{"compound": "G-phase Hf6Co16Si7", "method": "r2SCAN", "net magnetic moment [μB per atom]": 0.00}
{"compound": "Lu2V2O7", "space_group": "P-1", "method": "r²SCAN+U", "bulk modulus [GPa]": 123}
{"compound": "La2SnSe5", "space_group": "Pbam", "method": "r²SCAN+rVV10", "shear modulus [GPa]": 33, "Young's modulus [GPa]": 86}
{"compound": "BaFeO3", "space_group": "Pm-3m", "method": "PBEsol", "largest atomic moment [μB]": 2.71, "magnetisation [T]": 0.71, "size of the spin polarisation at Fermi level [%]": 22, "lead of parallel spins over the best other order [meV per magnetic atom]": 54, "lab value": "saturation moment per atom 0.7 μB (cubic perovskite, powder, in a saturating field, magnetisation)"}
{"compound": "BaFe2O4", "space_group": "Cmc21", "system": "transition: Néel", "method": "HSE06 fit to orders", "mean-field Néel temperature by the fit to orders in HSE06 [K]": 1208, "Curie-Weiss temperature by the fit to orders in HSE06 [K]": -1219, "magnon bandwidth by the fit to orders in HSE06 [meV]": 126, "magnon speed by the fit to orders in HSE06 [km/s]": 35.1}
{"compound": "YScO3", "space_group": "Ibca", "method": "G₀W₀@r²SCAN (with r²SCAN's spin-orbit coupling added)", "calculated least direct gap by G0W0 with spin-orbit coupling [eV]": 6.26, "calculated excess of the least direct gap over the band gap by G0W0 with spin-orbit coupling [eV]": 0.03}
{"compound": "BaSr5O6", "space_group": "C2/m", "method": "r2SCAN", "volume [Å³ per atom]": 17.9}
{"compound": "Mn2Pd3CuIn2", "space_group": "R3m", "method": "r2SCAN", "formation energy [eV per atom]": -0.43}
{"compound": "Sr3TlN", "space_group": "P63/mmc", "system": "(30-31) surface", "method": "r²SCAN+rVV10", "surface energy [J/m²]": 0.66}
{"compound": "Li3Ca2SbO6", "space_group": "C2/m", "method": "r2SCAN", "bulk modulus [GPa]": 81}
{"compound": "Pm5Cu6", "space_group": "Cmmm", "method": "r2SCAN", "bulk modulus [GPa]": 61}
{"compound": "Ruddlesden-Popper Sr2TiO4", "space_group": "I4/mmm", "method": "an optimally tuned hybrid (PBE-based, with a spin-orbit correction)", "calculated excess of the least direct gap over the band gap, by the optimally tuned hybrid [eV]": 0.16}
{"compound": "RhSbAs", "space_group": "P21/c", "system": "(010) face", "method": "r2SCAN", "surface energy [J/m²]": 1.13}
{"compound": "alpha-cristobalite GeO2", "space_group": "P41212", "method": "AFQMC on cohesion (with the RPA's size correction)", "cohesive energy by AFQMC [eV per atom]": 4.971, "share of the cohesive energy that comes from correlation [%]": 40, "lab value": "GeO2 (tetragonal, P42/mnm): cohesive energy 4.9919 eV per atom (0 K)"}
{"compound": "BaV2O6", "space_group": "C222", "system": "(001) surface", "method": "r2SCAN", "surface energy [J/m²]": 0.56}
{"compound": "Ca3Ga5", "space_group": "Cmcm", "method": "r2SCAN", "net magnetic moment [μB per atom]": 0.00}
{"compound": "SrLa3MgAlO8", "space_group": "Amm2", "method": "r2SCAN", "bulk modulus [GPa]": 154}
{"compound": "K2SrF4", "space_group": "I-42d", "method": "r2SCAN", "bulk modulus [GPa]": 50}
{"compound": "stillwellite-type BaBAsO5", "method": "r2SCAN", "net magnetic moment [μB per atom]": 0.00}
{"compound": "CaPt4Ge2", "space_group": "P42/mnm", "system": "(100) face", "method": "r2SCAN", "surface energy [J/m²]": 1.26}
{"compound": "Al2Te3", "space_group": "Cc", "method": "r2SCAN", "density [g/cm³]": 4.43, "energy above competing phases [meV/atom]": 15, "cohesive energy [eV/atom]": 3.35, "lab value": "Al2Te3 (hexagonal): density 4.5 g/cm³ (298 K); Al2Te3 (phase not stated): cohesive energy 3.36 eV per atom (heats of formation)"}
{"compound": "TbNiSi", "space_group": "Pnma", "method": "r2SCAN", "density [g/cm³]": 8.00, "states at Fermi level [per eV per atom]": 0.60}
{"compound": "Cd5TeS4", "space_group": "I-4", "system": "(132) face", "method": "r²SCAN+rVV10", "surface energy [J/m²]": 0.52}
{"compound": "MgZnGe2As4", "space_group": "I-4", "method": "HSE06", "formation energy [eV per atom]": -0.27}
{"compound": "CuSiO3", "space_group": "Pmma", "method": "DFT (HSE06)", "band gap of the HSE06 run from which G0W0 starts [eV]": 4.15}
{"compound": "Tl2VF6", "space_group": "I4/mmm", "method": "r2SCAN", "volume [Å³ per atom]": 17.2}
{"compound": "Ca4Se3Cl2", "space_group": "C2/m", "method": "r²SCAN+rVV10", "net magnetic moment [μB per atom]": 0.00}
{"compound": "3R-CuCrO2", "method": "r²SCAN+U+rVV10", "bulk modulus [GPa]": 174, "lab value": "bulk modulus 156 GPa (3-layer polytype, powder, synchrotron XRD in diamond anvil cell)"}
{"compound": "Ag2CdGeTe4", "space_group": "I-4", "method": "G₀W₀@r²SCAN", "least direct gap by G0W0 from r2SCAN [eV]": 0.74, "excess of the least direct gap over the band gap by G0W0 from r2SCAN [eV]": 0.00}
{"compound": "BaMg3TiN4", "space_group": "Cm", "method": "r2SCAN", "density [g/cm³]": 4.16, "energy above competing phases [meV/atom]": -11, "cohesive energy [eV/atom]": 4.65}
{"compound": "CsHg8", "space_group": "I4/mmm", "system": "(301) face", "method": "r2SCAN", "surface energy [J/m²]": 0.13}
{"compound": "Pt3Pb2Se2", "space_group": "R-3m", "system": "no spin", "method": "r²SCAN+rVV10", "formation energy [eV per atom]": -0.33}